With DFT-HSE06, we obtain for orthorhombic CuNiSbS$_3$ (P2$_1$2$_1$2$_1$, no. 19) (biaxial ε$_∥$ = -0.5%, (001) plane) a calculated electronic band gap of 1.4 eV. With MACE-MPA-0 (machine-learned potential), we obtain for TaW4Cr4 (I4/mmm) an average volume per atom of 14 Å³ per atom. Calculations on rhombohedral Y$_3$Co$_7$Ir$_2$ (R-3m, no. 166) with DFT-HSE06 yield a calculated electronic band gap of 0.0 eV. Calculations on AgGe2Te3 (C2/m) (Immm order) with DFT-r2SCAN yield a calculated electronic band gap of 0.0 eV. Calculations on trigonal Pb$_2$Hg$_2$SSe$_3$ (P3m1, no. 156) with DFT-HSE06 yield a calculated electronic band gap of 1.0 eV. With rev-vdW-DF2, we obtain for monoclinic TiSnSSe$_3$ (Cm, no. 8) a N(E) within ~0.2 eV of E$_F$ of 0.295 states/eV per atom. Calculations on rhombohedral In$_3$GaAl$_3$P$_7$ (R3m, no. 160) with PET-OMAD-S+D3(BJ) (machine-learned potential) yield a formation enthalpy of -0.3 eV/atom. With MACE-MPA-0 (machine-learned potential), we obtain for orthorhombic Ca$_2$MgO$_3$ (Immm, no. 71) a Hill shear modulus of 77.36 GPa, a Young's modulus (Voigt–Reuss–Hill average) of 188.3 GPa, a ν$_H$ of 0.217, an isotropic aggregate V$_P$ of 8.027 km/s, a transverse acoustic velocity v$_T$ in polycrystalline form of 4.827 km/s and an elastic Debye temperature θ$_D$ of 681.1 K. With DFT-PBEsol, we obtain for tetragonal BaCaPb (P4/nmm, no. 129) (remark: doubtful: the gap is so narrow that the bands may be inverted) a hole effective mass (harmonic mean over directions) of 0.175 m_e. With DFT-r2SCAN, we obtain for orthorhombic Mg$_3$LuTe$_4$ (Cmmm, no. 65) a formation enthalpy of -1.0 eV/atom. With MS2, we obtain for monoclinic BaAu$_2$Al$_2$ (C2/m, no. 12) (at a pressure of 0.5 GPa) an average volume per atom of 23 Å³ per atom. With N12, we obtain for monoclinic Cu$_2$HgTiSeTe$_3$ (Cm, no. 8) a calculated electronic band gap of 0.0 eV. With rVV10, we obtain for MgCo4In3 (P4/mmm) a C$_{33}$ of 185.0 GPa, a C$_{44}$ of 86.37 GPa, a ν$_H$ of 0.276, an isotropic aggregate V$_P$ of 5.060 km/s, a transverse acoustic velocity v$_T$ in polycrystalline form of 2.815 km/s and an elastic Debye temperature θ$_D$ of 378.4 K. With DFT (LDA), we obtain for tetragonal Hg$_2$Cd$_3$S$_4$Se (I-4m2, no. 119) (remark: doubtful: it includes the strain energy of another functional's geometry) a formation enthalpy of -0.5 eV/atom. With PET-OMat-S (machine-learned potential), we obtain for trigonal Pt$_3$Ir$_2$Co$_5$ (P3m1, no. 156) (biaxial ε$_∥$ = +0.75%, (0001) plane) an elastic strain energy of 2.029 meV per atom and a direction-averaged in-plane stress σ$_{ip}$ (positive for tension) of 3.192 GPa. With DFT-HSE06, we obtain for trigonal Au$_7$Ni$_2$ (P-31m, no. 162) (ε_[1-100] = -1.5%, uniaxial) a N(E) within ~0.2 eV of E$_F$ of 0.388 states/eV per atom, an elastic strain energy of 1.384 meV per atom and a uniaxial stress (tension positive) of -1.730 GPa. With PET-OMAD-S (machine-learned potential), we obtain for Ag2Cu4Pt (Imm2) (+2.4% uniaxial strain along [100]) an elastic strain energy of 2.248 meV per atom and a uniaxial stress (tension positive) of 1.821 GPa. With SCAN+rVV10, we obtain for tetragonal Hf$_4$TiBN$_4$ (I4/m, no. 87) a formation enthalpy of -1.8 eV/atom. With LAK, we obtain for AlB2-type VB$_2$ (P6/mmm, no. 191) an average volume per atom of 8 Å³ per atom. As measured, it has a volume of 7.93 Å³/atom (295 K, diffraction). With EAM (force field), we obtain for A15 Mo$_3$Al (Pm-3n, no. 223) (uniaxial ε_[111] = +2%, ε$_⊥$ = 0) an elastic strain energy of 6.676 meV per atom and a uniaxial stress (tension positive) of 6.500 GPa. With PBEsol+D3(BJ), we obtain for an ultrathin sheet of Sb$_2$SeS$_2$ (both in-plane lattice constants changed by +1.5%) a calculated smallest valence-to-conduction band gap at the same k-point of 1.027 eV. With DFT-r2SCAN, we obtain for trigonal In$_2$Al$_6$Sb$_5$As$_3$ (P3m1, no. 156) a lattice parameter a of 4.297 Å, a unit-cell edge length c of 28.36 Å, a density ρ of 4.487 g/cm^3, a ⟨d$_{NN}$⟩ of 2.598 Å, a smallest first-neighbour distance of arsenic of 2.462 Å and a maximum first-shell bond length around arsenic of 2.662 Å. Calculations on rhombohedral NaCrTe$_2$ (R-3m, no. 166) with DFT-HSE06 (remark: doubtful: the gap is so narrow that the bands may be inverted) yield a hole effective mass (harmonic mean over directions) of 0.393 m_e. Calculations on InGa4Al2Sb7 (R3m) with PET-OMAD-S (machine-learned potential) yield an average volume per atom of 30 Å³ per atom. With DFT-r2SCAN, we obtain for monoclinic Mg$_3$Y$_4$Co$_2$ (P2/m, no. 10) a formation enthalpy of -0.1 eV/atom. With DFT-r2SCAN, we obtain for monoclinic K$_4$CuAgSbBi (Cm, no. 8) (ε_[001] = +0.5%, uniaxial) a maximum first-shell bond length around silver of 3.313 Å and a ⟨ε$_⊥$⟩ of -0.136 %. With DFT-HSE06, we obtain for tetragonal TiCr$_2$Ag$_9$ (P4/mmm, no. 123) (using the TiCr$_2$Pt$_9$ cell parameters) a magnetic moment per atom of 1.0 μB per atom. Calculations on Sc8AsP5Te2 (Immm) with r2SCAN+SOC yield a calculated electronic band gap of 0.0 eV. Calculations on Rh3CuZn4 (Cmcm) with DFT-PBEsol yield a formation enthalpy of -0.4 eV/atom. Calculations on rhombohedral Hf$_2$Zr$_2$C$_3$O (R-3m, no. 166) (at a pressure of 15 GPa) with DFT-HSE06 yield a calculated electronic band gap of 0.0 eV. With r2SCAN+D4, we obtain for tetragonal LaCuOSe (P4/nmm, no. 129) a hole effective mass (harmonic mean over directions) of 0.664 m_e. As measured, LaCuOSe (P4/nmm) has a hole mass of 1.6 m_e (film, 1.7e+21 carriers per cm³, Mg-doped, degenerate, Drude analysis with Hall data, free-carrier absorption). With PBEsol+DMFT, we obtain for trigonal Bi$_3$RuSc$_2$O$_9$ (P-3m1, no. 164) (using the Bi$_3$RuFe$_2$O$_9$ cell parameters) a maximum PM-phase persistent d-shell moment of 0.868 μB and a largest instantaneous d-shell moment m$_{inst}$ of 1.462 μB.